- half-Heusler TiRuSb [F-43m]: MACE-MPA-0 (machine-learned potential) volume 19.2 Å³ per atom
- TaNb2N3 [Amm2, #38], ε_[010] = +4.5%, uniaxial: MACE-MPA-0 (machine-learned potential) volume 11.1 Å³ per atom
- NbMoNi6 [P-6m2, #187], 2.5 GPa: GGA-PBEsol volume 11.5 Å³ per atom
- InGaAs2 [P3m1, #156]: GGA-PBEsol volume 25.4 Å³ per atom
- antifluorite potassium telluride, 3 GPa: r2SCAN+D3(BJ) volume 38.4 Å³ per atom [lab value: K2Te (Fm-3m) at ambient pressure: volume 45.15 Å³/atom (diffraction)]
- GeSiCSn [Cm, #8], -3% equibiaxial strain in (001): PET-MAD-S 1.6 (machine-learned potential) volume 17.6 Å³ per atom
- B2 CoGa [Pm-3m]: r²SCAN volume 11.5 Å³ per atom [lab value: volume 11.92 Å³/atom (diffraction)]
- Ce2ZrO6 [P-3m1]: SevenNet-0 (machine-learned potential) volume 12.8 Å³ per atom
- Nb2SSe3 [P3m1, #156]: GFN1-xTB (tight binding) volume 17.2 Å³ per atom
- SiGe5N8 [Pm], +0.75% uniaxial strain along [001]: PET-OMAD-S (machine-learned potential) volume 12.1 Å³ per atom
- cubic BaZrO3 [Pm-3m]: GGA-PBEsol volume 14.6 Å³ per atom [lab value: volume 14.73 Å³/atom (diffraction)]
- Th2Ag [I4/mcm, #140]: SevenNet-l3i5 (machine-learned potential) volume 28.3 Å³ per atom [lab value: volume 28.06 Å³/atom (diffraction)]